[r2SCAN meta-GGA] monoclinic NbRh (space group P2/m, monoclinic): elastic constant (C11) = 370 GPa, elastic constant (C12) = 146 GPa, elastic constant (C13) = 166 GPa, elastic constant (C22) = 371 GPa, elastic constant (C23) = 182 GPa, elastic constant (C33) = 359 GPa
[r2SCAN meta-GGA] TiFeCoZn (space group Pmmm): field gradient Vzz (Ti) = -0.64 ×10²¹ V/m², field gradient's asymmetry (Ti) = 0.10, quadrupole coupling size (Ti) = 3.79 MHz, highest NQR line (Ti) = 0.812 MHz, field gradient Vzz (Fe) = 4.43 ×10²¹ V/m², field gradient's asymmetry (Fe) = 0.23
[r2SCAN meta-GGA] tetragonal Fe₁₃La₆Sn (space group I4/mcm, tetragonal): states at the Fermi level per eV per atom of its element (La 5d) = 0.83, states at the Fermi level per eV per atom of its element (La 4f) = 0.090, states at the Fermi level per eV per atom of its element (Fe 3d) = 0.53, states at the Fermi level per eV per atom of its element (Sn 5s) = 0.036, states at the Fermi level per eV per atom of its element (Sn 5p) = 0.29
[r2SCAN meta-GGA] BaSr2In (space group P4mm): net moment = 0.00 μB per atom
[r2SCAN meta-GGA] rhombohedral LaZn₃ (space group R3̄m, rhombohedral): states at the Fermi level = 0.54 per eV per atom
[r²SCAN+U] trigonal CdCl₆TlU (space group P3̄1c, trigonal): calculated least direct gap = 1.76 eV, calculated band gap with spin-orbit coupling = 1.45 eV
[HSE06 hybrid DFT] cubic F₆Fr₂NaSb (space group Fm3̄m, cubic): calculated band gap = 5.46 eV
[r2SCAN meta-GGA] cubic Mg₁₁Rh₂ (space group I4̄3m, cubic): unscreened plasma energy of free electrons = 4.33 eV, lowest plasmon = 11.81 eV, plasmonic quality −ε1/ε2 at 633 nm = 0.41, sunlight absorbed by an opaque piece = 32 %, daylight through a 10 nm film = 19 %, mean interband ε2 from 800 to 2500 nm = 34
[r²SCAN+rVV10] cubic Cl₆H₈N₂Re (space group Fm3̄m, cubic): energy of formation = -0.81 eV per atom [lab value: formation enthalpy -1036 kJ/mol, or -0.6316 eV/atom]
[r²SCAN+rVV10] monoclinic BrI₂Rh (space group C2/m, monoclinic): energy above hull = 4 meV/atom, cohesive energy = 2.97 eV/atom, density = 5.92 g/cm³, formation energy with spin-orbit coupling = -0.411 eV/atom
[r²SCAN+U] monoclinic Ca₂HfMoO₆ (space group P2₁/c, monoclinic): mean spins with what they induce (Mo) = 2 μB
[r²SCAN+U] trigonal CrF₆KSr (space group P3̄1c, trigonal): magnetisation = 0.23 T
[r2SCAN meta-GGA] CsCl-type IrTm: nearest neighbours (Tm–Ir) = 2.90 Å
[r2SCAN meta-GGA] hexagonal P₂PtTh₂ (space group P6₃/mmc, hexagonal): field gradient Vzz (Th) = -1.47 ×10²¹ V/m², field gradient's asymmetry (Th) = 0.00, quadrupole coupling size (Th) = 110 MHz, highest NQR line (Th) = 33.1 MHz
[r²SCAN+U+rVV10] monoclinic Cl₆Sr₂V (space group P2₁/c, monoclinic): mean Bader basin volume (Sr) = 18.2 Å³, mean Bader basin volume (V) = 11.1 Å³, mean Bader basin volume (Cl) = 29.1 Å³
[r²SCAN+rVV10] V2MoTe2Se4 (space group P3m1): sizes of spin moments (with spin-orbit coupling, V) = 1.11 μB
[r2SCAN meta-GGA] rhombohedral Ga₂Pt₃S₂ (space group R3̄m, rhombohedral): reflectance (450 nm) = 36 %, reflectance (550 nm) = 47 %, reflectance (633 nm) = 51 %, reflectance (650 nm) = 52 %
[r2SCAN meta-GGA] orthorhombic Ba₃In₁₁ (space group Immm, orthorhombic): resistivity times mean free path along worst axis = 27.5 ×10⁻¹⁶ Ω m²
[r²SCAN+rVV10] orthorhombic NiSe₅Ta₂: mean Bader charge (Ni) = 0.06 e, mean Bader charge (Ta) = 1.81 e, mean Bader charge (Se) = -0.73 e
[r²SCAN+U] trigonal AtBaFeO₆ (space group P312, trigonal): distance to the next valence band of its spin = 0.05 eV
[r2SCAN meta-GGA] monoclinic Au₄Pu₃Zn₂ (space group C2/m, monoclinic): resistivity times mean free path along worst axis = 38.7 ×10⁻¹⁶ Ω m²
[r²SCAN+rVV10] monoclinic BiI₄NaO₁₂ (space group Cc, monoclinic): volume = 15.3 Å³ per atom [lab value: volume 15.65 Å³/atom (273 K, diffraction)]
[r2SCAN meta-GGA] rhombohedral Na₄Nd₃S₈Tm (space group R3̄m, rhombohedral): electron mass (in the ab plane) = 0.55 m_e, electron mass (along c) = 0.90 m_e
[r2SCAN meta-GGA] Ta2Fe (space group P-3m1): largest spin moment within a sphere = 1.96 μB
[r2SCAN meta-GGA] NiPt(CN)6 (space group Fm-3m): highest NQR line (N) = 2.17 MHz
[HSE06 hybrid DFT] orthorhombic Br₂FInPb (space group Pmmn, orthorhombic): calculated least direct gap = 3.05 eV, calculated band gap with spin-orbit coupling = 2.62 eV, calculated least direct gap with spin-orbit coupling = 2.73 eV
[r²SCAN+rVV10] CsNpTe2 (space group R-3m): electron mass (in the ab plane) = 0.37 m_e, electron mass (along c) = 0.68 m_e
[r2SCAN meta-GGA] Hf4Ni3Pt (space group Pmm2): reflectance (450 nm) = 50 %, reflectance (550 nm) = 52 %, reflectance (633 nm) = 54 %, reflectance (650 nm) = 54 %
[GW (G0W0@r²SCAN)] rhombohedral In₆MoO₁₂ (space group R3̄, rhombohedral): calculated least direct gap = 3.82 eV, quasiparticle weight at valence top = 0.73, quasiparticle weight at conduction bottom = 0.82, calculated band gap with spin-orbit coupling = 3.62 eV, calculated least direct gap with spin-orbit coupling = 3.82 eV
[r²SCAN+rVV10] paraelectric ISSb: quadrupole coupling size (S) = 11.6 MHz, highest NQR line (S) = 6.56 MHz, field gradient Vzz (I) = -32.2 ×10²¹ V/m², field gradient's asymmetry (I) = 0.51, quadrupole coupling size (I) = 536 MHz, highest NQR line (I) = 154 MHz
[r2SCAN meta-GGA] tetragonal MnRhScSi₂ (space group I4̄m2, tetragonal): mean Bader charge (Sc) = 1.62 e, mean Bader charge (Mn) = 0.50 e, mean Bader charge (Rh) = -1.22 e, mean Bader charge (Si) = -0.45 e
[r²SCAN+U] Na2InPuI6 (space group R3): magnetisation = 0.14 T